{"formula": "Sr2RuGa6", "sg": "P-3, No. 147", "xc": "GAM", "density of states within about 0.4 eV of the Fermi level [states/eV per atom]": 0.464}
{"formula": "CaLa2ZrO6 (11-20)", "sg": "R-3, No. 148", "case": "8.9 Å film", "xc": "HSE06 hybrid DFT", "calculated smallest direct gap [eV]": 4.759}
{"formula": "Ti3MoN2 (110)", "sg": "C2/m, No. 12", "case": "11.3 Å film", "xc": "r2SCAN+SOC", "work function [eV]": 3.34}
{"formula": "Ba2MnO3", "sg": "C2/c", "case": "Sr substituting for Ba (site 2 of 2), 1 in 8", "xc": "HSE06 hybrid DFT", "remark": "not the ground state", "substitution energy [eV]": -0.03}
{"formula": "In2Te", "sg": "P-3m1, No. 164", "xc": "r2SCAN meta-GGA", "volume [Å³ per atom]": 31.3}
{"formula": "Sr3BiO6", "sg": "R-3", "case": "neutral Sr vacancy, 40-atom cell", "xc": "DFT-LDA", "density of states within about 0.4 eV of the Fermi level [states/eV per atom]": 0.988}
{"formula": "LaTaO4", "sg": "Cmc21", "case": "(110) surface, 3.8 Å film", "xc": "DFT (PBEsol)", "ionization potential [eV]": 6.01}
{"formula": "Hf4NiGe (100)", "sg": "I422, No. 97", "case": "12.9 Å film", "xc": "r2SCAN-L", "density of states within about 0.2 eV of the Fermi level [states/eV per atom]": 1.073}
{"formula": "ordered Hf0.5Zr0.25Ti0.25O2", "sg": "Pm, No. 6", "case": "neutral vacancy on the Hf sublattice (V_Hf) (site 1 of 2), 24-atom cell", "xc": "AM05", "remark": "doubtful: the moment doesn't fit the electron count, so bands are partly filled on this k-mesh", "net spin moment of the cell [μB]": 2.141, "largest spin moment on one atom [μB]": 0.629}
{"formula": "ThZr3N4I4", "sg": "I4mm", "xc": "RS-DDH", "calculated band gap [eV]": 2.76}
{"formula": "LaRhAgGa2", "sg": "Cmme", "xc": "r2SCAN meta-GGA", "lattice constant a [Å]": 6.180, "lattice constant b [Å]": 6.186, "lattice constant c [Å]": 10.46}
{"formula": "AgNCO", "sg": "P21/m", "xc": "r2SCAN+D3(BJ)", "mean electron mass [electron masses]": 1.59}
{"formula": "ordered Mg0.25Zn0.75Te (11-20)", "sg": "P3m1, No. 156", "case": "8.7 Å film", "xc": "DFT (PBEsol)", "calculated band gap [eV]": 2.19, "observed": "bulk Mg0.25Zn0.75Te (alloy, F-43m): band gap = 2.4 eV (UV-vis-NIR transmittance)"}
{"formula": "NbPt7", "sg": "C2/m, No. 12", "case": "neutral Nb on the Pt site (Nb_Pt) (next to 2 Nb and 10 Pt), 32-atom cell, Pt-rich", "xc": "DFT (PBEsol)", "defect formation energy [eV]": 1.85}
{"formula": "MnFe2Ga", "sg": "Fm-3m", "case": "(110) surface, 4.0 Å film", "xc": "HSE06 hybrid DFT", "remark": "not the ground state", "calculated band gap [eV]": 0.00}
{"formula": "CsAuCdSe2", "sg": "C2/m, No. 12", "case": "neutral Cd on the Au site (Cd_Au), 30-atom cell", "xc": "HSE06 hybrid DFT", "calculated widest gap near the Fermi level [eV]": 2.096, "calculated gap between filled and empty levels [eV]": 0.000}
{"formula": "B19 VPt", "sg": "Pmma", "case": "(001) surface, 14.2 Å film", "xc": "r2SCAN meta-GGA", "work function [eV]": 5.01}
{"formula": "LaPt4Ga6", "sg": "P-6m2, No. 187", "xc": "HSE06 hybrid DFT", "energy of formation [eV per atom]": -0.93}
{"formula": "MgZr6N", "sg": "P-1", "case": "neutral Zr interstitial, 24-atom cell, from the pure elements", "xc": "MS-PBEl", "remark": "doubtful: it includes the strain energy of another functional's geometry", "defect formation energy [eV]": 2.30}
{"formula": "Ta5Pd2", "sg": "I4/mmm, No. 139", "case": "Hf on the Ta site (Hf_Ta) (next to 5 Pd and 9 Ta), 1 in 25", "xc": "r2SCAN meta-GGA", "density of states within about 0.4 eV of the Fermi level [states/eV per atom]": 0.817}
{"formula": "MgPdGa", "sg": "P-6m2, No. 187", "case": "neutral Ga on the Pd site (Ga_Pd), 36-atom cell, from the pure elements", "xc": "rev-vdW-DF2", "remark": "doubtful: it includes the strain energy of another functional's geometry", "defect formation energy [eV]": 1.35}
{"formula": "Ba2Au5Ga", "sg": "I4mm", "case": "(100) surface, 9.8 Å film", "xc": "DFT (PBEsol)", "surface energy [J/m²]": 0.73}
{"formula": "ordered AgGe0.5Si0.5Te2", "sg": "Fmm2, No. 42", "case": "In on the Ge site (In_Ge), 1 in 4", "xc": "HSE06 hybrid DFT", "remark": "doubtful: it includes the strain energy of another functional's geometry", "substitution energy [eV]": -0.69}
{"formula": "rhombohedral dibismuth triselenide", "sg": "R-3m, No. 166", "case": "Sc on the Bi site (Sc_Bi), 1 in 14", "xc": "r2SCAN meta-GGA", "remark": "doubtful: it includes the strain energy of another functional's geometry", "substitution energy [eV]": -3.65}